According to Hartree-Fock, ordered Cd0.5Hg0.5C2N2S2 (space group P1, triclinic) has a theoretical widest DOS gap near the Fermi level EF of 10.25 eV and a theoretical E_gap (HOMO-LUMO) of 10.25 eV. Experimentally, Cd0.5Hg0.5C2N2S2 (I-4) has a band gap of 3.27 eV. At the PET-OMat-S (machine-learned potential) level, intermetallic Nb3MoIr6Co6 (space group Imm2, orthorhombic) shows a transverse acoustic velocity vT in polycrystalline form of 3.055 km/s and a Debye temperature ΘD from the average sound velocity of 423.0 K. At the r2SCAN level, Ca3HfZr2N6 (calcium hafnium zirconium nitride) (space group C2/m, monoclinic) (remark: doubtful) shows an average electron effective mass of 0.30 m_e. According to r2SCAN+rVV10, a neutral interstitial nickel atom in Ba3CaRu2O9 (barium calcium ruthenium oxide) (space group P63/mmc, hexagonal) (30-atom cell, from the pure elements) (remark: not the ground state) has a formation energy of 1.43 eV. At the r2SCAN level, a neutral germanium antisite on the zinc site (4-fold site) in Sr2Zn3Ga4Ge (strontium zinc gallium germanide) (space group P-4m2, tetragonal) (30-atom cell, from the pure elements) shows a formation energy of 0.04 eV. According to r2SCAN+D3(BJ)-ATM, intermetallic AgCu9 (space group P4/mmm, tetragonal) has a density of states within about 0.2 eV of the Fermi energy of 0.285 states/eV per atom. At the r2SCAN+rVV10 level, platinum incorporated on the cobalt sublattice in Heusler TiCo2Al (space group Fm-3m, cubic) (1 in 16) shows a substitution energy of -1.16 eV. At the r2SCAN level, the (100) surface of Y5SiSe5 (space group C2/m, monoclinic) (12.1 Å film) shows a work function Φ of 3.33 eV. At the r2SCAN level, the (110) surface of SrGaN (space group P4/nmm) (10.7 Å film) shows a γ_surf of 0.51 J m⁻². At the TASK level, the (100) surface of MgZn2S3 (magnesium zinc sulfide) (space group Cmc21, orthorhombic) (11.6 Å film) shows an EA of 2.14 eV. At the PBEsol level, a (001)-oriented slab of intermetallic MnNi2 (about 11 Å thick ({100} on the underlying cubic axes), with Co for the outermost Mn) shows an avg. NN distance rNN of 2.428 Å, a thickness t measured between outermost atomic centres of 8.815 Å and a dNN between a substituted site and the rest of the film of 2.413 Å. According to N12, the (100) surface of intermetallic Ba6PdAg5 (space group Cmmm, orthorhombic) (8.4 Å film) (remark: doubtful: it includes the strain energy of another functional's geometry) has a γ_surf of 0.43 J m⁻². At the PBEsol level, HgPb2Br4 (mercury lead bromide) (space group C2/m, monoclinic) shows a transverse acoustic velocity vT in polycrystalline form of 0.878 km/s and a Debye temperature ΘD from the average sound velocity of 87.95 K. According to r2SCAN+rVV10, the (10-11) surface of NiSn (space group P6/mmm) (5.2 Å film) has a theoretical VBM–CBM gap of 0.00 eV. According to PBEsol, oxygen incorporated on the nitrogen sublattice (site 3 of 5) in Hf3Nb4C2N5 (space group P1, triclinic) (1 in 10) has a substitution energy of -1.41 eV. According to PET-OMAD-S (machine-learned potential), Br substituting for I (2-fold site) in Cd3SbClI2 (space group Pm) (1 in 8) has a substitution energy of -0.33 eV.